{"compound": "F₂NbO₈Ti₂V", "space_group": "Cm, No. 8", "system": "on the lattice of Zr2NbVO8F2", "method": "HSE", "average nearest-neighbor distance ⟨dNN⟩ [Å]": 1.786, "⟨dNN⟩ (Ti site, 8-fold coordination) [Å]": 2.428}
{"compound": "magnesium yttrium telluride Mg₃YTe₄", "space_group": "Cmmm, No. 65", "system": "+1% biaxial strain in the (001) plane", "method": "r²SCAN", "average volume per atom [Å³ per atom]": 28.0}
{"compound": "zirconium vanadium gallium carbide Zr₃VGa₂C₂", "space_group": "P-3m1, No. 164", "method": "PET-OMat-S (machine-learned potential)", "average volume per atom [Å³ per atom]": 15.8}
{"compound": "intermetallic Hf₅Mn₄Cu", "space_group": "P4/mmm, No. 123", "method": "HISS", "remark": "doubtful: it relaxed to a cell whose proportions differ from the given one's by over 8%", "mean density of states in a window of roughly ±0.2 eV centred on EF [states/eV per atom]": 0.412, "spin polarisation of the electronic states near the Fermi level [%]": -20.84, "largest local spin magnetic moment μ_spin [μ_B]": 4.442}
{"compound": "iron cobalt silicide FeCo₂Si", "space_group": "P4/mmm, No. 123", "expt.": "FeCo2Si (L2_1 Heusler, Fm-3m): saturation moment per atom = 1.492 μB (5 K, SQUID magnetometry)", "method": "PBEsol+SOC", "net magnetic moment μ [μ_B/atom]": 1.29}
{"compound": "GeSi5C2", "space_group": "Pm", "method": "r²SCAN", "remark": "doubtful: the k-mesh, or the interpolation on it, may be too coarse", "mean density of states in a window of roughly ±0.2 eV centred on EF [states/eV per atom]": 0.178}
{"compound": "rubidium indium bismuth hydride RbInBiH", "space_group": "P3m1, No. 156", "method": "optB88-vdW", "remark": "without LO-TO splitting", "ω_max(Γ) [cm⁻¹]": 1295}
{"compound": "Al₄GaN₂P₃", "space_group": "R3m, No. 160", "method": "B1WC", "calculated min. direct gap [eV]": 0.513}
{"compound": "intermetallic In₄Sn₃", "space_group": "R-3m, No. 166", "method": "PET-OMat-S (machine-learned potential)", "remark": "doubtful: it relaxed to a cell whose proportions differ from the given one's by over 8%", "lowest zone-centre optic mode frequency (negative when imaginary) [cm⁻¹]": 47.37}
{"compound": "C₃HClTe₃", "space_group": "P2₁/c, No. 14", "system": "at 6 GPa", "method": "HSE06+D3(BJ)", "remark": "doubtful: the cell isn't fully relaxed", "average volume per atom [Å³ per atom]": 17.7}
{"compound": "EuAgSF", "space_group": "P4/nmm", "method": "SevenNet-0 (machine-learned potential)", "lowest zone-centre optic mode frequency (negative when imaginary) [cm⁻¹]": 21.77}
{"compound": "intermetallic Mn₃Fe₂Ni₂", "space_group": "R3m, No. 160", "method": "MEAM (force field)", "lowest zone-centre optic mode frequency (negative when imaginary) [cm⁻¹]": 45.41}
{"compound": "CoCu2AuIn2", "space_group": "P-4m2", "method": "MACE-MPA-0 (machine-learned potential)", "second-order elastic constant C44 [GPa]": 12.59, "VRH Poisson's ratio": 0.393, "polycrystalline longitudinal sound velocity [km s⁻¹]": 3.415, "polycrystalline shear wave velocity [km s⁻¹]": 1.433, "elastic Debye temperature θD [K]": 188.0}
{"compound": "Br₆C₁₈", "space_group": "Fdd2, No. 43", "system": "at 3 GPa", "expt.": "Br6C18 (Fdd2) at ambient pressure: volume = 19.28 Å³/atom (150 K, diffraction)", "method": "rVV10", "average volume per atom [Å³ per atom]": 16.6}
{"compound": "cadmium zinc lead selenide CdZnPbSe₄", "space_group": "I-4, No. 82", "method": "r²SCAN", "calculated bandgap energy [eV]": 0.54}
{"compound": "titanium zinc carbide Ti₈ZnC₄", "space_group": "I4/m, No. 87", "method": "r²SCAN", "remark": "doubtful: the average over energy may be far from the value at the Fermi level itself, and can even change the other way", "mean density of states in a window of roughly ±0.4 eV centred on EF [states/eV per atom]": 0.630}